* ordered Cd0.75Zn0.25Te0.25Se0.75 (No. 160): DFT-PBE calculated E_gap 0.5 eV
* MoTaS4 (P-6m2): vdW-DF-C09 density of states N(E) averaged over approximately EF ± 0.4 eV 0.333 states/eV per atom
* kesterite CZTSe (No. 82), Mn substitutional on Cu (Mn(Cu)) (site 1 of 2), (001)-oriented, in-plane biaxial strain of +2.4%, 1 of 8 sites doped: DFT-PBEsol lattice parameter along the a axis 5.802 Å, c-axis length 11.09 Å, average distance from the impurity site to the 4 nearest atoms 2.486 Å, ΔV_atom/V_atom 1.127 %
* KNaLi6Pb2O8 (P1): r2SCAN+rVV10 V/N 12 Å^3/atom
* Ge2PBr, C substitutional on P (C(P)) in a sheet, biaxial ε∥ = +2%, doping level 1 in 8: DFT-PBEsol substitution energy E_sub 2.3 eV
* niobium diphosphide (NbP2) (No. 12): rev-vdW-DF2 V/N 16 Å^3/atom
* TiNb2CN2 (P-3m1), neutral N-on-C antisite, 24-atom cell, from the pure elements: DFT-PBE formation energy E_f -0.9 eV
* RuPdSi4 (No. 166), neutral Pd-on-Ru antisite defect (Pd(Ru)), 24-atom supercell: DFT-PBE density of states N(E) averaged over approximately EF ± 0.4 eV 0.265 states/eV per atom
* Si9C8N (No. 8), two solute atoms near each other: DFT-PBE (remark: doubtful: it includes the strain energy of another functional's geometry) pair interaction energy (negative = attractive) 0.180 eV
* Ru2CoNiAl4 (R-3m), neutral Co-on-Al antisite (14-fold site), 32-atom cell, from the pure elements: PET-OMat-S (machine-learned potential) formation energy E_f 2.1 eV
* δ′-NbN (P63/mmc), (10-10) surface, 7.7 Å film: DFT-PBEsol vacuum work function 3.7 eV [observed: NbN (phase not stated): work function = 3.92 eV]
* Hf2TiVO8 (No. 2): AM05 largest local magnetic moment (spin contribution) 0.921 μB
* CdCo2Sb2P6O24 (No. 148): PBE+U conduction-band effective mass 3.45 m₀
* ordered MoS0.5Se1.5 (No. 156), Br substitutional on Se (Br(Se)) (site 2 of 3), 1/12 substitution: DFT (LDA) calculated maximum bandgap in the neighbourhood of the Fermi energy 0.389 eV, calculated HOMO-LUMO gap 0.000 eV
* Ti4CN3 (No. 166), Cl substitutional on C (Cl(C)), 1/4 substitution: SevenNet-0 (machine-learned potential) substitution energy E_sub 0.4 eV
* tetragonal tungsten disilicide (No. 139): SevenNet-0 (machine-learned potential) V/N 14 Å^3/atom [observed: volume = 13.48 Å³/atom (diffraction)]
* Fe6AlAsN2 (No. 121), (100)-oriented surface, thickness t = 7.8 Å: DFT-r2SCAN magnetic moment per atom 1.4 Bohr magnetons per atom
* Ge2N2O (No. 36), (010)-oriented surface, thickness t = 8.8 Å: HSE06@PBE CBM depth below vacuum 4.6 eV
* ordered W0.5Mo0.5Si2, slab cut parallel to the (100) plane, ~8 Å thick ({001} of the parent tetragonal lattice), outermost Si replaced by Al: DFT-PBEsol nearest-neighbor distance averaged over all atoms 2.592 Å, height difference Δz between the highest and lowest atoms 6.599 Å, distance from a substituted site to the nearest host atom in the film 2.627 Å
* lead(II) oxide (PbO) (No. 31): DFT (LDA) (remark: doubtful) conduction-band effective mass 0.26 m₀
* MnP-type nickel monosilicide (No. 62), (001)-oriented surface, thickness t = 11.0 Å: AM05 vacuum work function 4.2 eV [observed: NiSi (Pnma): work function = 4.7 eV]
* MgCu2-type BaPd2, Pt substitutional on Pd (Pt(Pd)), 1/16 substitution: DFT-PBEsol density of states N(E) averaged over approximately EF ± 0.4 eV 0.309 states/eV per atom
* ordered GaTe0.25Se0.5S0.25 (No. 156): optB88-vdW calculated maximum bandgap in the neighbourhood of the Fermi energy 0.523 eV, calculated HOMO-LUMO gap 0.523 eV
* IrCu2Al3 (No. 65), (100)-oriented surface, thickness t = 6.3 Å: DFT-r2SCAN density of states N(E) averaged over approximately EF ± 0.2 eV 0.290 states/eV per atom
* 2H-vanadium disulfide: rev-vdW-DF2 (remark: doubtful: it includes the strain energy of another functional's geometry) formation energy -1.0 eV/atom
* TaMoS2Se2 (No. 156), P substitutional on S (P(S)) (next to 3 Mo), (0001)-oriented, in-plane biaxial strain of -1.5%, 1 of 8 sites doped: PBE+D3(BJ) (remark: doubtful) density of states N(E) averaged over approximately EF ± 0.4 eV 0.477 states/eV per atom
* Na3BN2 (No. 14), Ge substitutional on B (Ge(B)), 1/4 substitution: DFT-PBE substitution energy E_sub 3.7 eV
* ordered Hf0.75Ti0.25S2 (No. 10): DFT (LDA) hole effective mass (harmonic mean over directions) 0.655 m₀
* lithium fluoride (LiF) (No. 225), H substitutional on F (H(F)), 1/27 substitution: vdW-DF2 calculated maximum bandgap in the neighbourhood of the Fermi energy 6.601 eV, calculated HOMO-LUMO gap 6.601 eV [observed: undoped LiF (Fm-3m): band gap = 14.2 eV]
* ordered GaTe0.25Se0.75 (No. 8): DFT (LDA) calculated E_gap 0.5 eV
* epsilon-InSe (P-6m2), sheet, 1 layer: HSE06@PBE CBM depth below vacuum 4.1 eV [observed: InSe (layered, R3m): electron affinity = 4.45 eV (few layers)]
* ordered Hf0.75Zr0.25Se2 (No. 12), two-dimensional structure, layer count 2: PBE+D3(BJ) valence band maximum below the vacuum level 5.4 eV